{"formula": "GaOTi3", "sg": "Cmcm", "xc": "r2SCAN+rVV10", "V/N [A^3/atom]": 13}
{"formula": "Sc3AlC4", "sg": "Immm", "xc": "r2SCAN", "V/N [A^3/atom]": 12}
{"formula": "YAu2Si2", "sg": "I4/mmm", "xc": "Meep, on r2SCAN", "image contrast of the mask's dense lines [%]": 94.3, "mask ΔBF between two pitches [nm]": 8.8}
{"formula": "BiWAsO6", "sg": "Amm2", "xc": "HSE06", "calculated minimum direct band gap [eV]": 3.78, "D_calc [g/cm³]": 7.32, "E_hull (compound itself excluded from the hull) [meV/atom]": 20}
{"formula": "Li2O5Si2", "sg": "Ccc2", "xc": "HSE06", "largest eigenvalue of the κ_l tensor at room temperature (HSE06 + BTE) [W/(m·K)]": 10.24}
{"formula": "Ti2GaSi3", "sg": "C2", "case": "(100) surface", "xc": "r2SCAN", "surface energy [J/m^2]": 1.6}
{"formula": "Sc2Te3", "sg": "R-3c", "xc": "HSE06", "calculated minimum direct band gap [eV]": 1.16, "calculated band gap including spin-orbit coupling [eV]": 0.77}
{"formula": "CuAl2-type FeGe2", "xc": "r2SCAN, for the best-conducting or the mean polarisation", "remark": "above a zero of ε1 at 0.29 eV that is too damped to count", "lowest plasmon energy (best-conducting or mean polarization) [eV]": 18.97}
{"formula": "LaCuO3", "sg": "R-3c", "xc": "r2SCAN+rVV10", "V/N [A^3/atom]": 11, "experiment": "volume 11.54 Å³/atom (diffraction)"}
{"formula": "InLu2(11-20) surface", "sg": "P63/mmc", "xc": "r2SCAN", "surface energy [J/m^2]": 1.0}
{"formula": "BaSnSi3O9", "sg": "P-6c2", "xc": "r2SCAN", "V/N [A^3/atom]": 14, "experiment": "volume 13.77 Å³/atom (diffraction)"}
{"formula": "CdCsSe3Sm", "sg": "Cmcm", "xc": "r2SCAN", "remark": "4f moments left out", "net spin moment [Bohr magnetons per atom]": 0.0}
{"formula": "Ca2FeCrO5", "sg": "Pnma", "case": "(001) surface", "xc": "r2SCAN+U", "surface energy [J/m^2]": 1.4}
{"formula": "ReTe2", "sg": "P-1", "xc": "phonons at Γ and the response to a field (r2SCAN+rVV10)", "zero-frequency dielectric constant ε(0) given to AMSET": 15.7, "ħω_po [meV]": 22}
{"formula": "Mg2Te3Zn", "sg": "Cc", "xc": "r2SCAN, at 300 K with vibrations", "mean atomic volume at room temperature (r²SCAN, lattice vibrations included) [A^3/atom]": 32.25}
{"formula": "orthorhombic CaO3Sn", "xc": "TASK", "calculated TASK lowest direct band gap minus fundamental band gap [eV]": 0.11}
{"formula": "BiP2Se6Tl", "sg": "P21/c", "xc": "r2SCAN+rVV10", "elastic shear modulus [GPa]": 13, "elastic modulus [GPa]": 33}
{"formula": "mcbirneyite (Cu3O8V2)", "xc": "r2SCAN+U", "highest Γ-point phonon frequency without LO–TO splitting [cm⁻¹]": 916}
{"formula": "Pt2S3", "sg": "R-3m", "xc": "Eliashberg theory (on r2SCAN's linear response, with PBEsol's spin-orbit correction)", "Sommerfeld constant from r2SCAN with any spin-orbit coupling correction included [mJ/(mol K²)]": 3.22, "T_c (anisotropic Eliashberg, r2SCAN, any SOC correction included) [K]": 0.2, "EPC constant λ (r2SCAN, SOC-corrected where applicable)": 0.39, "r2SCAN-based isotropic Migdal–Eliashberg critical temperature corrected for spin-orbit interaction where applicable [K]": 0.2, "clean-limit London penetration depth (r2SCAN, with any spin-orbit correction) [nm]": 92, "clean-limit coherence length (r2SCAN, with any SOC correction) [nm]": 2225}
{"formula": "HfO6Si2(110) surface", "sg": "C2/c", "xc": "r2SCAN", "valence band maximum below the vacuum level [eV]": 7.2}
{"formula": "BO4V", "sg": "I-4", "xc": "r2SCAN+rVV10", "V/N [A^3/atom]": 13}
{"formula": "BGeTa4(001) surface", "sg": "P4/mcc", "xc": "r2SCAN", "surface energy [J/m^2]": 2.7}
{"formula": "Dy2MgTiO6", "sg": "P21/c", "case": "temperature: 300", "xc": "HSE06", "HSE06 lattice thermal conductivity κ_lat in the c direction at room temperature from the phonon Boltzmann equation [W/(m·K)]": 4.78}
{"formula": "β-O4SiSr2(110) surface", "sg": "P21/c", "xc": "r2SCAN", "surface energy [J/m^2]": 1.0}
{"formula": "BaBi2", "sg": "P21/m", "xc": "r2SCAN+rVV10", "calculated energy band gap [eV]": 0.0}
{"formula": "GeVO(PO4)", "sg": "P-1", "xc": "r2SCAN+U", "remark": "without scattering by spins", "lattice thermal conductivity along the a axis at room temperature from the Boltzmann transport equation with r2SCAN+U [W/(m·K)]": 3.25, "r2SCAN+U phonon thermal conductivity in the b direction at room temperature from the Boltzmann transport equation [W/(m·K)]": 4.35, "c-axis lattice thermal conductivity at room temperature from the Boltzmann transport equation with r2SCAN+U [W/(m·K)]": 3.63, "lattice thermal conductivity along the most conductive direction at room temperature (BTE, r2SCAN+U) [W/(m·K)]": 4.75, "average κ_L at room temperature without isotope scattering (r2SCAN+U, phonon BTE) [W/(m·K)]": 3.89}
{"formula": "S3SbSc", "sg": "Pnma", "xc": "r2SCAN+rVV10", "remark": "without LO-TO splitting", "highest phonon wavenumber at q = 0 (without LO–TO splitting) [cm⁻¹]": 368}
{"formula": "L10 NiPt", "sg": "P4/mmm", "xc": "r2SCAN+rVV10", "spectral width of the hyperbolic region [eV]": 0.00, "C*": 3, "CIELAB lightness": 86, "color coordinate a*": 1, "color coordinate b*": 3, "smallest eigenvalue of the plasma frequency tensor [eV]": 7.00}
{"formula": "chalcopyrite CuAlSe2", "sg": "I-42d", "xc": "Boltzmann equation in r2SCAN", "κ_l,avg (300 K, phonon BTE, r2SCAN) [W/(m·K)]": 5.72, "smallest principal value of the lattice thermal conductivity tensor at room temperature from the Boltzmann transport equation with r²SCAN [W/(m·K)]": 5.56, "κ_L,max/κ_L,min at room temperature (r2SCAN, BTE)": 1.09, "average frequency-normalised phonon linewidth at room temperature (Boltzmann transport, r2SCAN) [%]": 1.75, "off-diagonal fraction κ_OD/κ_L at room temperature (BTE, r2SCAN) [%]": 1.96}
{"formula": "As2O10Zn5", "sg": "P-1", "xc": "r2SCAN+U", "net spin moment [Bohr magnetons per atom]": 0.0}
{"formula": "CsGdS4Si", "sg": "P212121", "xc": "r2SCAN", "D_calc [g/cm³]": 3.84, "E_hull (compound itself excluded from the hull) [meV/atom]": -50, "atomization energy per atom [eV atom⁻¹]": 4.69, "experiment": "CsGdS4Si (orthorhombic): density 3.922 g/cm³ (X-ray density)"}
{"formula": "Ba3O7Sn2", "sg": "I4/mmm", "case": "temperature: 300", "xc": "HSE06", "HSE06 lattice thermal conductivity κ_lat in the c direction at room temperature from the phonon Boltzmann equation [W/(m·K)]": 2.93}